{"compound": "lanthanum yttrium sulfide", "space_group": "P3m1", "system": "under uniaxial strain of -0.5% in the [11-20] direction", "method": "MACE-MPA-0+D3(BJ) (machine-learned potential)", "remark": "without LO-TO splitting", "highest optical phonon frequency at Γ [cm-1]": 287}
{"compound": "Li2Sn", "space_group": "Fm-3m", "method": "optB86b-vdW", "remark": "without LO-TO splitting", "highest optical phonon frequency at Γ [cm-1]": 276}
{"compound": "ordered CdTe0.5S0.5", "space_group": "P-4m2", "method": "Stillinger-Weber (force field)", "remark": "without LO-TO splitting", "highest optical phonon frequency at Γ [cm-1]": 362}
{"compound": "HfSrSb2Se2", "space_group": "P4mm", "system": "at the lattice parameters of SrHfSb2Te2", "method": "PET-OMat-S (machine-learned potential)", "remark": "without LO-TO splitting", "highest optical phonon frequency at Γ [cm-1]": 159}
{"compound": "HfZnCu2O4", "space_group": "P-3m1", "method": "MACE-MPA-0 (machine-learned potential)", "remark": "without LO-TO splitting", "highest optical phonon frequency at Γ [cm-1]": 689}
{"compound": "bismuth monotelluride", "space_group": "Fm-3m", "system": "+1% (110) biaxial strain", "method": "PET-OMAD-S (machine-learned potential)", "remark": "without LO-TO splitting", "highest optical phonon frequency at Γ [cm-1]": 111, "expt.": "BiTe (P-3m1): highest zone-centre phonon = 128 cm⁻¹ (film, Raman at room temperature)"}
{"compound": "ZrHfCN", "space_group": "P4/mmm", "method": "DFT (PBEsol)", "remark": "without LO-TO splitting", "highest optical phonon frequency at Γ [cm-1]": 549}
{"compound": "ordered Sn0.5Ge0.5", "space_group": "Pmma", "method": "GFN1-xTB (tight binding)", "remark": "without LO-TO splitting", "highest optical phonon frequency at Γ [cm-1]": 227}
{"compound": "WMoS4", "space_group": "P-3m1", "system": "+0.5% biaxial strain in the (0001) plane", "method": "PBE+D3(BJ)", "remark": "without LO-TO splitting", "highest optical phonon frequency at Γ [cm-1]": 466}
{"compound": "ordered In0.75Ga0.25Sb0.25As0.75", "space_group": "Pmm2", "method": "MACE-MPA-0 (machine-learned potential)", "remark": "without LO-TO splitting", "highest optical phonon frequency at Γ [cm-1]": 215}
{"compound": "CdGeSi2O7", "space_group": "C2", "method": "MACE-MPA-0 (machine-learned potential)", "remark": "without LO-TO splitting", "highest optical phonon frequency at Γ [cm-1]": 993}
{"compound": "Sn4NF4Cl", "space_group": "Cm", "method": "rVV10", "remark": "without LO-TO splitting", "highest optical phonon frequency at Γ [cm-1]": 644}
{"compound": "Zn5Cu4Ni", "space_group": "P4/mmm", "method": "PET-OMat-S (machine-learned potential)", "remark": "without LO-TO splitting", "highest optical phonon frequency at Γ [cm-1]": 235}
{"compound": "HfPdO3", "space_group": "R-3", "method": "PET-OMat-S (machine-learned potential)", "remark": "without LO-TO splitting", "highest optical phonon frequency at Γ [cm-1]": 627}
{"compound": "calcium carbonate", "space_group": "R-3c", "system": "P = 5 GPa", "method": "MACE-MPA-0 (machine-learned potential)", "remark": "without LO-TO splitting", "highest optical phonon frequency at Γ [cm-1]": 1427, "expt.": "CaCO3 (calcite, R-3c): highest zone-centre phonon = 1440 cm⁻¹ (powder, film, micro-Raman)"}
{"compound": "hexagonal rubidium arsenide", "system": "-2% (0001) biaxial strain", "method": "MACE-MPA-0 (machine-learned potential)", "remark": "without LO-TO splitting", "highest optical phonon frequency at Γ [cm-1]": 109}
{"compound": "MgCaAsI", "space_group": "Pmm2", "system": "+3% equibiaxial strain in (001), other strain components zero", "method": "PBE+D3(BJ)", "remark": "without LO-TO splitting", "highest optical phonon frequency at Γ [cm-1]": 330}
{"compound": "ordered In0.5Ga0.5P0.5As0.5", "space_group": "P-4m2", "system": "-2.4% (110) biaxial strain", "method": "PET-OMat-S (machine-learned potential)", "remark": "without LO-TO splitting", "highest optical phonon frequency at Γ [cm-1]": 335}
{"compound": "InGaTe2", "space_group": "P-6m2", "method": "PBE+D3", "remark": "without LO-TO splitting", "highest optical phonon frequency at Γ [cm-1]": 275}
{"compound": "ordered Sc0.75Al0.25N", "space_group": "C2/m", "system": "applied [100]–[010] shear of +4.5%", "method": "MACE-MPA-0 (machine-learned potential)", "remark": "without LO-TO splitting", "highest optical phonon frequency at Γ [cm-1]": 651}
{"compound": "Bi2MnSr", "space_group": "P4/nmm", "method": "MACE-MPA-0 (machine-learned potential)", "remark": "without LO-TO splitting", "highest optical phonon frequency at Γ [cm-1]": 152}
{"compound": "PbSi5N8", "space_group": "R-3m", "method": "GFN1-xTB (tight binding)", "remark": "without LO-TO splitting", "highest optical phonon frequency at Γ [cm-1]": 735}
{"compound": "CdHgTe2", "space_group": "P3m1", "system": "at 4 GPa", "method": "MACE-MPA-0+D3(BJ) (machine-learned potential)", "remark": "without LO-TO splitting", "highest optical phonon frequency at Γ [cm-1]": 162}
{"compound": "ordered AlSb0.25P0.75", "space_group": "P-43m", "method": "MACE-MPA-0+D3(BJ) (machine-learned potential)", "remark": "without LO-TO splitting", "highest optical phonon frequency at Γ [cm-1]": 401}
{"compound": "C", "space_group": "Fd-3m", "system": "-0.5% biaxial strain in the (001) plane", "method": "DFT (r2SCAN)", "remark": "without LO-TO splitting", "highest optical phonon frequency at Γ [cm-1]": 1337, "expt.": "unstrained C (diamond, Fd-3m): highest zone-centre phonon = 1332 cm⁻¹ (single crystal, T2g, Raman)"}
{"compound": "VTaO4", "space_group": "Cmmm", "method": "DFT (PBE)", "remark": "without LO-TO splitting", "highest optical phonon frequency at Γ [cm-1]": 694}
{"compound": "YSc2As3", "space_group": "P4/mmm", "method": "PET-MAD-S 1.6 (machine-learned potential)", "remark": "without LO-TO splitting", "highest optical phonon frequency at Γ [cm-1]": 258}
{"compound": "In3PSb2", "space_group": "I-4m2", "method": "RPBE", "remark": "without LO-TO splitting", "highest optical phonon frequency at Γ [cm-1]": 259}
{"compound": "FeMgBaH6", "space_group": "F-43m", "method": "DFT (PBEsol)", "remark": "without LO-TO splitting", "highest optical phonon frequency at Γ [cm-1]": 1695}
{"compound": "Ge5Si", "space_group": "P3m1", "system": "+2% (0001) biaxial strain", "method": "DFT (PBEsol)", "remark": "without LO-TO splitting", "highest optical phonon frequency at Γ [cm-1]": 381}
{"compound": "InBN2", "space_group": "R-3m", "method": "DFT (PBE)", "remark": "without LO-TO splitting", "highest optical phonon frequency at Γ [cm-1]": 619}
{"compound": "zinc-blende Si0.5Ge0.5", "system": "+2.4% equibiaxial strain in (110), other strain components zero", "method": "DFT (PBE)", "remark": "without LO-TO splitting", "highest optical phonon frequency at Γ [cm-1]": 387, "expt.": "Si0.5Ge0.5 (diamond-type random alloy, Fd-3m): highest zone-centre phonon = 490 cm⁻¹ (film, 300 K, Raman scattering)"}